SevenNet-0 (machine-learned potential) gives Rh2Co5Ni (space group No. 160) an incompressibility of 245 GPa.
MACE-MPA-0+D3(BJ) (machine-learned potential) gives La2GeBr2 (space group No. 12) an incompressibility of 20 GPa.
GGA-PBEsol gives TiZrCoSi2 (space group F222) (remark: doubtful: it relaxed to a cell whose proportions differ from the given one's by over 8%) an incompressibility of 157 GPa.
PET-MAD-S 1.6 (machine-learned potential) predicts that La2Zn3AlGe4 (space group No. 115) has an incompressibility of 76 GPa.
PET-OMat-S+D3(BJ) (machine-learned potential) predicts that SrCoAsO6 (space group No. 149) has an incompressibility of 106 GPa.
GGA-PBEsol predicts that ZnBi2O4 (space group No. 12) has an incompressibility of 63 GPa.
SevenNet-l3i5 (machine-learned potential) predicts that EuCoRuSi2 (space group No. 119) has an incompressibility of 106 GPa.
r2SCAN meta-GGA predicts that Zn2Ge2Sb3P (space group No. 5) has an incompressibility of 59 GPa.
Stillinger-Weber (force field) predicts that CdHgZn2Te4 (space group No. 115) has an incompressibility of 47 GPa.
EAM (force field) gives PtCoCu2 (space group No. 119) an incompressibility of 171 GPa.
GGA-PBEsol predicts that Sc4Pt2CuZn (space group No. 166) has an incompressibility of 122 GPa.
SevenNet-0+D3(BJ) (machine-learned potential) gives ScAu3O6 (space group P-1) an incompressibility of 86 GPa.
MACE-MPA-0+D3(BJ) (machine-learned potential) predicts that Ca2LaInSe3S (space group No. 6) has an incompressibility of 40 GPa.
When InPO4 (Cmcm) is measured, the bulk modulus is 97 GPa (powder, synchrotron XRD in a diamond anvil cell). GGA-PBEsol gives InPO4 (space group I-4) an incompressibility of 17 GPa.
PET-OMAD-S (machine-learned potential) gives CaCu2Pd2Zn2 (space group No. 44) an incompressibility of 109 GPa.
PET-OMAD-S+D3(BJ) (machine-learned potential) predicts that Cs2CaZn2SeS3 (space group No. 8) has an incompressibility of 35 GPa.
EAM (force field) gives Ta3Pd (space group No. 65) (remark: doubtful: it relaxed to a cell whose proportions differ from the given one's by over 8%) an incompressibility of 176 GPa.
GGA-PBEsol predicts that In5P3Sb2 (space group No. 5) has an incompressibility of 55 GPa.
rVV10 predicts that Ti2PSe2 (space group No. 166) has an incompressibility of 54 GPa.
PET-MAD-S 1.6+D3(BJ) (machine-learned potential) predicts that Cd2Si2PAs3 (space group No. 5) has an incompressibility of 70 GPa.
GGA-PBEsol gives Fe3Ir8 (space group No. 12) an incompressibility of 298 GPa.
GGA-PBEsol predicts that BaPdSeS (space group P21/m) has an incompressibility of 41 GPa.
GGA-PBEsol gives Ag5ZnSb (space group No. 123) an incompressibility of 93 GPa.
PET-MAD-S 1.6 (machine-learned potential) predicts that Cu4Hf2Se5S (space group No. 6) has an incompressibility of 42 GPa.
GGA-PBEsol predicts that FrICl2 (space group No. 166) has an incompressibility of 12 GPa.
GGA-PBEsol gives Rb3IrO4 (space group I4/mmm) an incompressibility of 36 GPa.
PET-OMat-S (machine-learned potential) gives Nb3Mo2CrC5N (space group No. 8) (remark: not the ground state) an incompressibility of 264 GPa.
r2SCAN meta-GGA gives Ta6AgAu3 (space group No. 38) an incompressibility of 202 GPa.
Measurements on SrMoO4 (I41/a) find a bulk modulus of 73 GPa (from elastic constants compiled in Landolt-Börnstein). GGA-PBEsol gives scheelite-type SrMoO4 (space group I41/a) an incompressibility of 72 GPa.
SevenNet-0 (machine-learned potential) gives Fe6Co4PdNi (space group No. 99) (remark: doubtful: it relaxed to a cell whose proportions differ from the given one's by over 8%) an incompressibility of 108 GPa.
PET-MAD-S 1.6+D3(BJ) (machine-learned potential) gives MgAg2SiTe3S (space group No. 8) an incompressibility of 48 GPa.
GAM gives RbNaMgCdBi2 (space group No. 25) an incompressibility of 14 GPa.